First-principles data

When Hg8SeTe7 (P-4m2) is calculated with PET-OMat-S (machine-learned potential), the volume per atom is 36.2 Å³/atom.
When K2SeI4 (I4/mmm) is calculated with optB88-vdW, the volume per atom is 42.1 Å³/atom.
We ran DFT-LDA on La2CoSn (R3m, no. 160) ((11-20) plane strained biaxially by -1.6%) and found that its volume per atom is 23.9 Å³/atom.
When SiO2 (C2) (-1.5% uniaxial strain along [100]) is calculated with DFT-LDA, the volume per atom is 16.3 Å³/atom. In the lab, unstrained SiO2 (P3221) shows a volume of 13.03 Å³/atom (diffraction).
We ran HSEsol on In2Ga2AsSb3 (P-4m2, no. 115) and found that its volume per atom is 29.4 Å³/atom.
When antiperovskite Ba3SnO (Pm-3m) is calculated with GGA-PBEsol, the volume per atom is 31.3 Å³/atom. Measurements on Ba3SnO (Pm-3m) find a volume of 32.34 Å³/atom (diffraction).
We ran PET-MAD-S 1.6 (machine-learned potential) on ordered Mg0.75Cd0.25Te (P-43m, no. 215) and found that its volume per atom is 34.1 Å³/atom.
We ran r²SCAN on SrMg7O8 (P3m1, no. 156) and found that its volume per atom is 12.9 Å³/atom.
When CsN3 (R-3m, no. 166) is calculated with optB88-vdW, the volume per atom is 26.7 Å³/atom.
When L12 TiPt3 (Pm-3m, no. 221) is calculated with r²SCAN, the volume per atom is 15.1 Å³/atom. Experimentally, TiPt3 (Pm-3m) has a volume of 14.80 Å³/atom (diffraction).
We ran SOGGA on InAl2GaAsBi3 (Pm, no. 6) (pressurized to 2 GPa) and found that its volume per atom is 29.3 Å³/atom.
We ran r²SCAN on Ta2O5 (Cmmm, no. 65) and found that its volume per atom is 13.8 Å³/atom. As measured, Ta2O5 (Pmmm) has a volume of 12.73 Å³/atom (diffraction).
We ran r2SCAN-L on PdSbAs (Pmn2_1, no. 31) and found that its volume per atom is 21.7 Å³/atom.
When Y3CuO6 (P2/m, no. 10) is calculated with GGA-PBEsol, the volume per atom is 12.4 Å³/atom.
When Ba3Tl2O6 (I4/mmm, no. 139) is calculated with GGA-PBEsol, the volume per atom is 18.1 Å³/atom.
We ran HSE on In2Al4P3As3 (P3m1, no. 156) ((0001) plane strained biaxially by +2%) and found that its volume per atom is 24.1 Å³/atom.
We ran r2SCAN+D3(BJ) on W3MoS3Se5 (P3m1) (+2% biaxial strain in the (0001) plane) and found that its volume per atom is 20.1 Å³/atom.
We ran PET-OMat-S (machine-learned potential) on RbYIn2F6 (R3, no. 146) (pressurized to 3 GPa) and found that its volume per atom is 19.2 Å³/atom.
When AgGaSe2 (P-4m2) is calculated with HISS, the volume per atom is 24.7 Å³/atom. As measured, AgGaSe2 (I-42d) has a volume of 24.42 Å³/atom (diffraction).
We ran MACE-MPA-0+D3(BJ) (machine-learned potential) on RhO2F6 (P-1) (at 4 GPa) and found that its volume per atom is 12.0 Å³/atom. As measured, RhO2F6 (P-1) at ambient pressure has a volume of 12.90 Å³/atom (diffraction).
When FeIr3 (P2/m, no. 10) is calculated with r2SCAN+rVV10, the volume per atom is 13.7 Å³/atom.
When CsRbCaCl4 (I4mm, no. 107) ((001) plane strained biaxially by +2.4%) is calculated with MS2, the volume per atom is 35.9 Å³/atom.
We ran rMS-RPBEl on Mg4PdTl (I422, no. 97) and found that its volume per atom is 21.6 Å³/atom.
When Na3Ag3Sb2 (R-3m) is calculated with SCAN, the volume per atom is 25.4 Å³/atom.